First-principles data

Q: What does HSE06@PBE give for rhombohedral ordered In<sub>0.5</sub>Ga<sub>0.5</sub>AlO<sub>3</sub> [#146] (at a pressure of 5 GPa)?
A: The theoretical smallest direct gap is 5.293 eV.

Task: estimate the r²SCAN result for tetragonal BeO<sub>4</sub>S [#82] ([110] axis strained uniaxially by -3%).
Answer: theoretical smallest direct gap 8.158 eV

Task: estimate the HSE06@PBE result for Al5InAs6 [Cm] (on the lattice of InGa5As6).
Answer: theoretical smallest direct gap 2.298 eV

Q: What does DFT-LDA give for hexagonal SSeW [#187] (+2% (0001) biaxial strain)?
A: The theoretical smallest direct gap is 0.757 eV.
In experiments on SSeW (alloy, P63/mmc), the optical gap is 1.77 eV (1 layer, micro-photoluminescence peak).

Q: What does HSE06@PBE give for orthorhombic MgO<sub>3</sub>Zn<sub>2</sub> [#36]?
A: The theoretical smallest direct gap is 3.452 eV.
In the lab, MgO3Zn2 (alloy, P63mc) shows a band gap of 3.99 eV (film, optical transmission).

Task: estimate the HSE06@PBE result for tetragonal ordered AlP<sub>0.5</sub>As<sub>0.5</sub> [#115] (-2.4% (001) biaxial strain).
Answer: theoretical smallest direct gap 2.213 eV

Task: estimate the HSE06@PBE result for orthorhombic Nb<sub>2</sub>Pd<sub>3</sub>Se<sub>8</sub> [#55] (at a pressure of 6 GPa) (remark: doubtful: the step to a band edge, which was taken from another method's bands, may not hold here).
Answer: theoretical smallest direct gap 0.792 eV

Q: What does HSE give for SiSn [F-43m]?
A: The theoretical smallest direct gap is 1.451 eV.